According to DFT (r2SCAN), SmAg2Si2 in I4/mmm, #139 has an absorption cross section per unit volume of a small sphere in water from 400 to 700 nm of 16 μm²/μm³ and an absorption cross section per unit volume of a small sphere in water from 700 to 1350 nm of 6.6 μm²/μm³.
At the DFT (r2SCAN) level, CaYMgAl in F-43m shows a reflectivity for light of wavelength 450 nm of 53 %, a reflectivity for light of wavelength 550 nm of 53 %, a reflectivity for light of wavelength 633 nm of 57 % and a reflectivity for light of wavelength 650 nm of 56 %.
At the DFT (r2SCAN) level, Sc3ZrAu4 in R-3m shows a ħω_p of 4.30 eV, an rms band velocity at the Fermi level of 3.96 ×10⁵ m/s, a figure of merit ρ0λ of 11.6 ×10⁻¹⁶ Ω m², a minimum plasma energy ħω_p of 4.20 eV, a maximum plasma frequency of 4.49 eV and a best-axis ρλ of 10.6 ×10⁻¹⁶ Ω m².
According to r2SCAN+rVV10, CsYSnTe3 in P2_1/m, #11 has a ΔEf of -1.20 eV/atom.
According to DFT (r2SCAN), TiPdPtCu in F-43m, #216 has a real part ε1 of the complex permittivity for 633 nm light of 4.2 and an imaginary relative permittivity (2nk) at 633 nm of 22.
At the r2SCAN+rVV10 level, RbCmSiS4 in Pnma, #62 shows a Si–S nearest-neighbor distance of 2.10 Å, a closest curium–sulfur separation of 2.81 Å and a Rb–S nearest-neighbor distance of 3.27 Å.
At the r2SCAN+U level, MgCrPuO6 in P-31c, #163 shows a main component Vzz of the EFG tensor at Mg of 0.33 ×10²¹ V/m², a ηQ(Mg) of 0.00, a magnitude of e²qQ/h at the Mg site of 1.57 MHz, a highest zero-field quadrupole resonance frequency of the Mg nuclei of 0.472 MHz, a main component Vzz of the EFG tensor at Cr of 1.32 ×10²¹ V/m² and a ηQ(Cr) of 0.00.
At the DFT (r2SCAN) level, V2Pd3Pt4 in C2/m, #12 shows a g(EF) of 0.85 per eV per atom.
According to DFT (r2SCAN), NdCu9Al2 in I4_1/amd, #141 has a volume per atom of 13.9 Å³/atom.
According to DFT (r2SCAN), V3CrFe2 in P4/mmm has a μ_Cr of 1.86 Bohr magnetons and a μ_Fe of 2.47 Bohr magnetons.
According to DFT (r2SCAN), Sc4GeN2S in P-6m2 has a C11 of 261 GPa, a C12 of 71.5 GPa, a C13 of 77.2 GPa, a C33 of 274 GPa and a C44 of 101 GPa.
According to DFT (r2SCAN), MgZrPd2Ag2In2 in P-4m2, #115 has a ΔEf of -0.44 eV/atom.
At the r2SCAN+rVV10 level, KScPuCl6 in P-31c, #163 shows an electron effective mass in the ab plane of 12 m0.
According to DFT (r2SCAN), Ga4B6O15 in R3, #146 has an occupation n_2p per O atom of 4.9 and a VBM-referenced center of mass of the occupied O 2p partial DOS of -2.98 eV.
At the DFT (r2SCAN) level, LaRu2Si2 in I4/mmm, #139 shows a volume per atom of 17.9 Å³/atom.
At the DFT (r2SCAN) level, Sr4PtCu3 in Pmm2 shows a real part ε1 of the complex permittivity for 633 nm light of -5.0 and an imaginary relative permittivity (2nk) at 633 nm of 13.
According to DFT (r2SCAN), MgO in P3m1 has a volume per atom of 11.8 Å³/atom. In the lab, MgO (Fm-3m) shows a volume of 9.44 Å³/atom (diffraction).
According to r2SCAN+rVV10 shifted to the HSE06 gap, FrTlTe2 in I4/mcm has an ordinary refractive index at 589 nm of 3.76 and a refractive index at 589 nm for light polarized along c of 4.02.
According to DFT (r2SCAN), Ti20Se19 in P1, #1 has an occupation n_3d per Ti atom of 3.0, a DOS-weighted average of E − EF over occupied Ti 3d states of -2.06 eV, an occupation n_4p per Se atom of 4.6 and a DOS-weighted average of E − EF over occupied Se 4p states of -4.86 eV.
According to r2SCAN+rVV10, La4SnTe3 in I4/mmm has a main component Vzz of the EFG tensor at Sn of -3.76 ×10²¹ V/m² and a ηQ(Sn) of 0.00.
At the r2SCAN+rVV10 shifted to the HSE06 gap level, BiCuSnSe3 in P21/m shows a theoretical energy difference ΔE (absorption onset minus band gap) of 0.26 eV, a lowest photon energy with direct absorption coefficient α_dir ≥ 10 μm⁻¹ of 1.59 eV, an α_dir(589 nm) of 59 per μm and an ideal solar cell efficiency for a 0.5 μm thick absorber with direct absorption only of 25.6 %.
According to DFT (r2SCAN), Tl3Y2ScTe6 in C2/m, #12 has a r2SCAN band gap without spin-orbit coupling of 0.59 eV.
At the r2SCAN+U+rVV10 level, Ag2CdMnBr6 in R3 shows a Mn–Br nearest-neighbor distance of 2.67 Å, an Ag–Br nearest-neighbor distance of 2.74 Å and a Cd–Br nearest-neighbor distance of 2.74 Å.
At the r2SCAN+rVV10 level, Ba2In2Se5 in Pbca, #61 shows a m*h,∥c of 0.50 m0, an a-axis hole effective mass of 1.7 m0 and an effective mass of holes in the b direction of 2.3 m0.